compound & space group & case & measured & functional & remark & result \\
\hline
K$_2$Na$_3$Te$_3$ & I4/m & - & - & r²SCAN+rVV10 & - & magnetic moment 0.00 μB/atom \\
Fr$_3$SnBr$_5$ & Pnma & - & - & DFT-HSE06 & - & computed least direct gap 3.94 eV \\
YAgTe$_2$ & R$\bar{3}$m & - & - & an optimally tuned hybrid (PBE-based, with a spin-orbit correction) & - & computed excess of the least direct gap over the band gap, by the optimally tuned hybrid 0.93 eV \\
NH$_4$I$_7$ & R3m & - & - & DFT-r2SCAN & - & electronic permittivity by r2SCAN 7.19 \\
Gd3InN & Pm-3m & - & - & DFT-r2SCAN & - & shear modulus 60 GPa; Young's modulus 146 GPa \\
magnesium molybdate & F$\bar{4}$3m & - & - & G0W0@r²SCAN & - & computed excess of the least direct gap over the band gap by G0W0, before the exciton 0.15 eV \\
Fe$_2$ClF$_5$ & I4$_1$md & - & - & a study of an altermagnet's splitting in HSE06 (with r²SCAN+U's k-mesh correction) & - & mean altermagnetic splitting in HSE06 0.031 eV \\
FePa$_2$O$_6$ & P4$_2$/mnm & - & - & r²SCAN+U & - & formation energy -3.36 eV/atom \\
Ir$_3$TeBr$_7$ & Cm & - & - & r²SCAN+rVV10 & - & density 7.31 g/cm³; energy above competing phases 26 meV/atom; cohesive energy 3.59 eV/atom \\
Li$_2$SiSe$_3$ & Cmc2$_1$ & - & - & DFT-HSE06 & - & computed least direct gap 3.47 eV \\
RbLi2Sb & Fm-3m & - & - & r²SCAN+rVV10 & - & volume 25.0 Å³/atom \\
CsIrO$_4$ & Ima2 & - & - & r²SCAN+rVV10 & - & largest atomic moment 0.55 μB; magnetisation 0.00 T; lead of parallel spins over the best other order -4 meV per magnetic atom \\
Fe$_5$Pd$_3$B & Pm & - & - & DFT-r2SCAN & - & largest atomic moment 3.07 μB; magnetisation 0.00 T; size of the spin polarisation at Fermi level 0.0 %; lead of parallel spins over the best other order -6 meV per magnetic atom \\
MoTcBr$_7$ & Amm2 & - & - & r²SCAN+rVV10 & - & magnetic moment 0.00 μB/atom \\
Ta$_3$Ni$_2$C$_3$ & P4/nmm & - & - & DFT-r2SCAN & - & formation energy -0.52 eV/atom \\
ordered CsHg$_{0.5}$Zn$_{0.5}$F$_3$ & R$\bar{3}$m & - & - & r²SCAN+rVV10 & - & density 6.08 g/cm³; energy above competing phases 20 meV/atom; cohesive energy 3.47 eV/atom \\
LiGeCl$_3$ & P6$_3$ & - & - & DFT-HSE06 & - & computed band gap 3.98 eV \\
Os2TaAl & Fm-3m & - & - & DFT-r2SCAN & - & density 16.49 g/cm³; cohesive energy 7.60 eV/atom; states at Fermi level 0.03 per eV per atom \\
Si$_3$O$_6$N & Cmc2$_1$ & - & - & DFT-r2SCAN & - & formation energy -2.71 eV/atom \\
ordered Rb$_{0.5}$Na$_{0.5}$InTe$_2$ & I$\bar{4}$ & - & - & r²SCAN+rVV10 & - & magnetic moment 0.00 μB/atom \\
RaVHO$_2$ & Cmcm & - & - & r²SCAN+U+rVV10 & - & computed band gap 1.68 eV \\
Ca$_3$CuO$_2$F$_4$ & P4/mmm & - & - & DFT-r2SCAN & - & computed band gap 0.29 eV \\
Cs$_2$AuVS$_4$ & Fddd & - & - & r²SCAN+rVV10 & - & mass that the first step takes up as O2 1.6 % \\
copper metaphosphate & C2/c & - & - & DFT-r2SCAN & - & largest atomic moment 0.75 μB; magnetisation 0.00 T; lead of parallel spins over the best other order -1.6 meV per magnetic atom \\
copper diselenite & C2/c & - & volume = 13.97 Å³/atom (292 K, diffraction) & DFT-r2SCAN & - & volume 15.7 Å³/atom \\
Li2FeGaO4 & Pc & - & - & r²SCAN+U & - & magnetic moment 0.00 μB/atom \\
CsFeO$_2$ & Ima2 & transition: Néel & - & r²SCAN+rVV10 fit to orders, mean field & - & mean-field Néel temperature by the fit to orders 1979 K \\
Ba$_3$Os$_2$O$_9$ & R3m & - & - & DFT-PBE & - & computed band gap 0.00 eV \\
Ca$_2$MnRuGe$_2$ & P$\bar{4}$m2 & - & - & DFT-r2SCAN & - & volume 20.4 Å³/atom \\
K$_2$BaOsO$_6$ & R$\bar{3}$ & - & - & DFT-r2SCAN & - & formation energy -1.78 eV/atom \\
CuNi(OH)$_2$F$_2$ & P2$_1$ & - & - & a study of an altermagnet's splitting in HSE06 (with r²SCAN+rVV10's k-mesh correction) & from a coarse k-mesh & mean altermagnetic splitting in HSE06 0.039 eV \\
Cu$_2$Mn$_3$Te$_4$ & P$\bar{4}$2m & - & - & DFT-HSE06 & - & computed band gap 1.83 eV \\